Calculated properties

r²SCAN+D3(BJ) run on Na₂RaS₄Si (space group I-42m, no. 121) finished: computed band gap = 3.44 eV
optB88-vdW run on Sr2Ca2Ru4SiGe3 (space group I4mm) finished: computed band gap = 0.00 eV
HSE run on Ga₂MgO₆Si (space group I4/m, no. 87) finished: computed band gap = 1.97 eV
B3LYP run on Cu2ZnGeTe2Se2 (space group P1) finished: computed band gap = 1.14 eV
HSE run on AgCl₄H₂Rb (space group I222, no. 23) finished: computed band gap = 4.79 eV
r²SCAN run on GaSSb₃Te₅ (space group R3m, no. 160), at 2 GPa finished: computed band gap = 0.00 eV
HSE run on monoclinic BaBiO3 (space group C2/m), +1% biaxial strain in the (001) plane finished: computed band gap = 0.66 eV
HSE06+D3(BJ) run on PtSSe (space group C2/m), -1.2% biaxial strain in the (100) plane finished: computed band gap = 0.83 eV
mBEEF run on ordered Cd₀.₂Hg₀.₈Te (space group I-4m2, no. 119) finished: computed band gap = 0.00 eV [measured: Cd0.2Hg0.8Te (alloy, F-43m): band gap 0.16 eV (298 K, optical absorption)]
optB88-vdW run on In3AlSb4 (space group R3m) finished: computed band gap = 0.00 eV
rVV10 run on Se₂TaTe₂Zr (space group P3m1, no. 156), at the lattice parameters of ZrPtSe₂Te₂ finished: computed band gap = 0.00 eV
rev-vdW-DF2 run on C₂Ta₃V (space group Pm, no. 6), at the lattice parameters of Ta₃NbC₂ finished: computed band gap = 0.00 eV
PBE0 run on LiPdTiTl (space group F-43m, no. 216), at the lattice parameters of LiTiPdAl finished: computed band gap = 1.63 eV
rVV10 run on O₂SSeTe₂ (space group Pm, no. 6) finished: computed band gap = 1.13 eV
DD-PBE0 run on ordered In₀.₂₅Al₀.₇₅P₀.₅As₀.₅ (space group R3m, no. 160), at 4 GPa finished: computed band gap = 1.85 eV
DFT-LDA run on Ge (germanium) (space group Cmmm, no. 65) finished: computed band gap = 0.00 eV
DD-RSH-CAM run on ThNCl (thorium nitride chloride) (space group R-3m, no. 166) finished: computed band gap = 3.82 eV [measured: ThNCl (P4/nmm): band gap 3.79 eV (UV-vis diffuse reflectance)]
HSE run on CaP₂Sn (space group I-42d, no. 122) finished: computed band gap = 2.12 eV
BEEF-vdW run on HfZrSe2Te2 (space group Pm) finished: computed band gap = 0.00 eV
BEEF-vdW run on HfSe₆Sn₂ (space group R-3, no. 148), uniaxial strain ε = +2.4% along [11-20] finished: computed band gap = 0.28 eV
rev-vdW-DF2 run on AgHg₂InSe₄ (space group I-42m, no. 121), biaxial ε_∥ = -2%, (001) plane finished: computed band gap = 0.00 eV
HSEsol run on ordered ZrTaSe₀.₇₅S₀.₂₅ (space group I4mm, no. 107) finished: computed band gap = 0.00 eV
MS-B86bl run on Al₈Cu₃Ni (space group Pm-3m, no. 221), at the lattice parameters of NiPt₃Al₈ finished: computed band gap = 0.00 eV
HSE run on InSc₂Se (space group R3m, no. 160) finished: computed band gap = 0.00 eV
HSE06+D3(BJ) run on ordered Ge₀.₅Si₀.₅C (space group P-6m2, no. 187), uniaxial strain ε = +1% along [1-100] finished: computed band gap = 2.26 eV
PBEsol+SOC run on VRuCuAu (space group Pmmm) finished: computed band gap = 0.00 eV
mBEEF run on Cd₂Ni₃Si (space group R-3m, no. 166), at the lattice parameters of Mg₂Ni₃Si finished: computed band gap = 0.00 eV
HSE run on ordered HfPtZn₀.₅Hg₀.₅ (space group C2/m, no. 12) finished: computed band gap = 0.00 eV
EV93 run on Mo₄TaZr (space group F-43m, no. 216) finished: computed band gap = 0.00 eV
evGW0@r²SCAN run on CsOsF₆ (cesium hexafluoroosmate(V)) (space group R-3, no. 148) finished: computed band gap = 6.60 eV
r²SCAN50 run on BaTe₄Tl₂ (space group P4/nbm, no. 125) finished: computed band gap = 2.08 eV
GGA-PBEsol run on SrBr₂ (strontium bromide) (space group Fm-3m, no. 225), at the lattice parameters of BaBr₂ finished: computed band gap = 3.79 eV